Q: What does GW (G0W0@PBE) give for gallium aluminum nitride (GaAl₂N₃) (P3m1, trigonal) (-1% biaxial strain in the (0001) plane)?
A: The calculated band gap E_g is 4.2 eV.
In experiments on GaAl2N3 (alloy, P63mc), the band gap is 4.87 eV (film, optical transmittance and reflectance).

Task: estimate the PBEsol result for rock salt lead monosulfide.
Answer: calculated band gap E_g 0.2 eV
Experiment gives it a band gap of 0.41 eV (direct).

Q: What does HSE06@PBE give for β-carborundum (at 5 GPa)?
A: The calculated band gap E_g is 2.3 eV.
When SiC (3C, F-43m) at ambient pressure is measured, the band gap is 2.4 eV (300 K).

Q: What does LDA give for lead mercury telluride (Pb₂HgTe₃) (P-3m1, trigonal)?
A: The calculated band gap E_g is 0.0 eV.

Task: estimate the PBEsol0 result for In2AlAs2Sb (I-4m2).
Answer: calculated band gap E_g 1.1 eV

Task: estimate the GW (G0W0@PBE) result for HAlO₂ (Pmn2₁, orthorhombic).
Answer: calculated band gap E_g 8.8 eV

Task: estimate the GW (G0W0@PBEsol) result for LiPF6 (R-3).
Answer: calculated band gap E_g 13.0 eV

Q: What does SCAN give for ZrGeO4 (I41/a)?
A: The calculated band gap E_g is 4.5 eV.

Q: What does GW (G0W0@PBE) give for w-boron nitride (P6₃mc, hexagonal) (-1.2% biaxial strain in the (10-10) plane)?
A: The calculated band gap E_g is 6.7 eV.
Measurements on unstrained BN (hexagonal (α-BN), P63/mmc) find a band gap of 6.0 eV (approximate).

Q: What does r2SCAN give for intermetallic TiRhAl₂ (P4/mmm, tetragonal)?
A: The calculated band gap E_g is 0.0 eV.

Q: What does PBEsol give for L12 Pt₃Zn?
A: The calculated band gap E_g is 0.0 eV.

Q: What does LDA give for rock salt caesium chloride?
A: The calculated band gap E_g is 4.6 eV.
When CsCl (Pm-3m) is measured, the band gap is 8.2 eV.

Task: estimate the PBEsol result for intermetallic RhPtNiAl₃ (P4mm, tetragonal).
Answer: calculated band gap E_g 0.0 eV

Q: What does LDA give for B₂AsSb (R3m, rhombohedral) (-3% uniaxial strain along [0001])?
A: The calculated band gap E_g is 0.8 eV.

Task: estimate the r2SCAN result for body-centered tetragonal indium metal (at 1 GPa).
Answer: calculated band gap E_g 0.0 eV
Experiment gives In (I4/mmm) at ambient pressure a band gap of 0 eV (a metal, no gap).

Task: estimate the r2SCAN result for intermetallic MoAl₅ (P6₃22, hexagonal).
Answer: calculated band gap E_g 0.0 eV

Q: What does PBE give for Al₃NP₂ (Imm2, orthorhombic) (on the lattice of Ga3NP2)?
A: The calculated band gap E_g is 0.4 eV.

Task: estimate the HSE06 result for InB3N4 (P-43m).
Answer: calculated band gap E_g 4.7 eV

Q: What does HSE06@PBE give for lithium calcium germanate (I-42m, tetragonal)?
A: The calculated band gap E_g is 6.1 eV.

Q: What does LDA give for magnesium telluride (Cmc2₁, orthorhombic)?
A: The calculated band gap E_g is 2.4 eV.
In experiments on MgTe (F-43m), the band gap is 3.5 eV (quoted in the Experimental column of Table 1).

Task: estimate the HSE06@PBE result for LiBGeO₄ (I-4, tetragonal).
Answer: calculated band gap E_g 6.7 eV

Q: What does HSEsol give for ilmenite CdTiO3 (R-3)?
A: The calculated band gap E_g is 4.6 eV.
In the lab, CdTiO3 (R-3) shows a band gap of 3.98 eV (film, 125.07 nm, UV-Vis transmission).

Q: What does r2SCAN give for dipotassium hexafluoronickelate (Fm-3m, cubic) (on the lattice of K2SiF6)?
A: The calculated band gap E_g is 2.4 eV.

Q: What does HSE06@PBE give for aluminium nitride (at 15 GPa)?
A: The calculated band gap E_g is 6.1 eV.
In the lab, AlN (wurtzite, P63mc) at ambient pressure shows a band gap of 6.1 eV (0 K).

Q: What does HSE06@PBE give for caesium silver antimony chloride double perovskite (Fm-3m, cubic) (+3.6% biaxial strain in the (111) plane, other dimensions held)?
A: The calculated band gap E_g is 2.4 eV.

Q: What does B3LYP give for antifluorite sodium monosulfide (Fm-3m, cubic) (at 4 GPa)?
A: The calculated band gap E_g is 4.4 eV.

Q: What does PBEsol give for intermetallic Ni₃PdIn₂ (P-6m2, hexagonal)?
A: The calculated band gap E_g is 0.0 eV.

Task: estimate the PBEsol result for α-Ti (P63/mmc) (-1.6% biaxial strain in the (0001) plane).
Answer: calculated band gap E_g 0.0 eV
When unstrained Ti (P63/mmc) is measured, the band gap is 0 eV (a metal, no gap).

Q: What does HSE06 give for ScGaN2 (P3m1)?
A: The calculated band gap E_g is 3.5 eV.

Q: What does HSE06 give for wurtzite Si₀.₅Ge₀.₅?
A: The calculated band gap E_g is 1.0 eV.
As measured, Si0.5Ge0.5 (alloy, amorphous) has an optical gap of 1.45 eV (film, hydrogenated a-Si,Ge:H, about 50 at.% Ge, glow discharge, Tauc plot).

Q: What does PBE give for 1T-lithium titanium disulfide (P-3m1, trigonal) (+1.6% biaxial strain in the (11-20) plane, other dimensions held)?
A: The calculated band gap E_g is 0.0 eV.

Q: What does GW (G0W0@PBE) give for Na3As-type trilithium phosphide (+2% biaxial strain in the (11-20) plane, other dimensions held)?
A: The calculated band gap E_g is 1.5 eV.